Computed values

CsPbBr2Cl (P4/mmm, tetragonal), -2% equibiaxial strain in (110) by AM05 => softest optical mode frequency at q = 0 (negative if unstable) -56.47 1/cm
B2 ruthenium monoaluminide, at 4 GPa by DFT (LDA) => volume per atom 13 Å3/atom; vs experimental value: RuAl (Pm-3m) at ambient pressure: volume 13.39 Å³/atom (diffraction)